Simulation summary

formula & space group & system & method & remark & result & observed \\
\hline
tetragonal perovskite BaTiO$_{3}$ & - & - & LDA & without LO-TO splitting & ω$_{max}$(Γ) 505 cm^-1 & highest zone-centre phonon = 519 cm⁻¹ (polycrystal, Raman) \\
NbTi$_{3}$O$_{8}$ & C2/m, No. 12 & (001) biaxial strain, ε = -1% & PBEsol & - & lattice parameter a 9.219 Å; lattice constant b 5.870 Å; unit-cell edge length c 4.715 Å; density 4.744 g/cm3; average nearest-neighbor distance 1.960 Å; shortest bond length from Ti to its first coordination sphere 1.951 Å & - \\
SnSSe & C2/m, No. 12 & uniaxially strained by +1% along [010], zero transverse strain & PBE+D3(BJ) & doubtful & m$_{h}$* (harmonic average over directions) 0.756 mₑ & - \\
WPt$_{2}$O$_{6}$ & - & isolated sheet & PBEsol & - & work function 7.1 eV & - \\
MgDy & Pm$\bar{3}$m, No. 221 & - & r2SCAN & - & total magnetic moment per atom 2.5 μB/atom & - \\
AlBN$_{2}$ & P3m1, No. 156 & (0001) biaxial strain, ε = -1.5% & PBEsol & - & lattice parameter a 2.808 Å; unit-cell edge length c 4.694 Å; density 3.408 g/cm3; average nearest-neighbor distance 1.633 Å; shortest bond length from N to its first coordination sphere 1.518 Å; longest N bond length in the first coordination shell 1.890 Å & - \\
BaCaNb$_{2}$O$_{6}$ & P4/mmm, No. 123 & uniaxial strain ε = +0.75% along [100] & AM05 & doubtful & density of states within about 0.2 eV of the Fermi energy 0.241 states/eV per atom & - \\
WMo & Cmmm, No. 65 & (100) biaxial strain, ε = +0.8% & PBEsol & - & lattice parameter a 3.127 Å; lattice constant b 4.483 Å; unit-cell edge length c 4.479 Å; density 14.80 g/cm3; average nearest-neighbor distance 2.731 Å; shortest bond length from Mo to its first coordination sphere 2.731 Å & - \\